DFT results

Formula, Symmetry, Functional, ΔHf [eV atom⁻¹], experiment
ZrV2N3, Immm, r²SCAN, -1.5, -
hexagonal FeGe₃Mn₅, P6₃/mcm, r²SCAN, -0.1, -
monoclinic Au₃LiO₁₅Sr₁₀, Cm, r2SCAN+rVV10, -2.3, -
trigonal Br₆HfLi₂, P3̄1m, HSE06+D3, -1.6, -
orthorhombic AgO₅Ti₂, Cmcm, r²SCAN, -2.4, -
MgZn2-type ErRe₂, -, r²SCAN, -0.3, -
monoclinic Al₁₂MnVW₄Zn₆, Pm, r2SCAN+rVV10, -0.2, -
orthorhombic O₄SeZn, Pnma, r2SCAN+rVV10, -1.1, "O4SeZn (phase not stated): formation enthalpy = -664.73 kJ/mol (298.15 K, solution calorimetry)"
NiMoO(PO4)2, Pnma, r2SCAN+U, -2.1, -
rhombohedral MgNiO₃, R3c, r2SCAN+U, -1.6, -
cubic Cu₃MgZn₃, I4̄3m, r²SCAN, 0.0, -
triclinic CaCsO₁₀Si₄Tl, P1̄, r2SCAN+rVV10, -2.9, -
Hf, Im-3m, r²SCAN, 0.2, -
orthorhombic CdMg₂Se₂Te, Imm2, r²SCAN, -1.1, -
tetragonal Se₂Ta₃, I4/mmm, r2SCAN+rVV10, -0.6, -
triclinic O₆SU, P1̄, r2SCAN+rVV10, -2.4, "O6SU (β, P21/c): formation enthalpy = -1845.6 kJ/mol (298.15 K, solution calorimetry)"
Pt2SbTe, Pmmn, r²SCAN, -0.3, -
monoclinic N₄Si₃, C2/m, r²SCAN, -1.1, "N4Si3 (P63): formation enthalpy = -828 kJ/mol (powder, 298.15 K, fluorine combustion calorimetry)"
orthorhombic O₄PbZr, Cmmm, r²SCAN, -2.3, -
cubic PaPd₆Sn, Fm3̄m, r²SCAN, -0.6, -
monoclinic NaSb₂Sn₂, C2/m, r²SCAN, -0.2, -
orthorhombic Ba₃HfO₅, Amm2, r²SCAN, -3.3, -
olivine-type GeMn₂Te₄, -, r2SCAN+rVV10, -0.3, -
HfTi2N2, Immm, r²SCAN, -1.7, -